First-principles data

crystal	space group	system	experimental value	method	E_f [eV per atom]
Ba3Pb5S8	Pmm2, #25	-	-	r²SCAN+rVV10	-1.3
CaY2SbPo2	P-3m1, #164	-	-	r²SCAN+rVV10	-1.4
ArZrCl3	P63/mmc	no spin	-	r²SCAN+rVV10	-1.7
CrSnSe2	Cmcm, #63	-	-	r²SCAN+rVV10	-0.4
LaAu2In2	I4/mmm, #139	-	-	PBEsol	-0.6
NaLi5Sn4	R3m, #160	-	-	r2SCAN	-0.3
BaPbCl4	Pmc21	-	-	r2SCAN	-2.2
rocksalt hafnium(IV) carbide	Fm-3m, #225	-	formation enthalpy = -208 kJ/mol, or -1.078 eV/atom (298 K)	r2SCAN	-1.1
Ca2Ti3O8	P2/m, #10	-	-	r2SCAN	-3.3
ReGa3	Pnma, #62	-	-	r2SCAN	-0.1
Tl2CaHfS4	C2/c, #15	-	-	r²SCAN+rVV10	-1.5
FrB3O5	P212121, #19	-	-	r2SCAN	-2.6
In2Sn17	P1, #1	-	-	r2SCAN	0.1
CsRbYF5	C2221	-	-	r2SCAN	-3.7
SrMg2N2	P63/mmc	-	-	r²SCAN+rVV10	-0.9
Li2Ni6Sn7	P3m1, #156	-	-	r2SCAN	-0.2
K5CuSb2	P63/mmc	-	-	r²SCAN+rVV10	-0.5
rocksalt calcium monosulfide	-	-	formation enthalpy = -482 kJ/mol (cubic)	r2SCAN	-2.5
Sc2PbTe	P-6m2, #187	-	-	r²SCAN+rVV10	-0.9
SrAgCd	Imm2, #44	-	-	r2SCAN	-0.3
Ag2CdTeI2	Pmn21, #31	-	-	r²SCAN+rVV10	-0.3
RbCuSe	P63/mmc	-	-	HSE06	-0.8
Ca2ReH6	Fm-3m, #225	-	-	r2SCAN	-0.5
Cs2K8U5O20	I4/m	-	-	r²SCAN+rVV10	-2.9
ReO2F2	P4/mmm, #123	-	-	r²SCAN+rVV10	-2.0
TbPo	Fm-3m, #225	-	-	r2SCAN	-1.2
zirconium(IV) molybdate	C2/m, #12	-	-	r²SCAN+rVV10	-2.5
Cs2Bi2Re2O11	P3, #143	-	-	r2SCAN	-1.8
Cs2AgAuCl6	I4/mmm	-	-	optB86b-vdW	-1.3
zinc(II) selenocyanate	Fdd2, #43	-	-	r2SCAN	0.1
Y3IrI2Br	P21/m, #11	-	-	r²SCAN+rVV10	-1.4
LiScAu2	Fm-3m, #225	-	-	r2SCAN	-0.7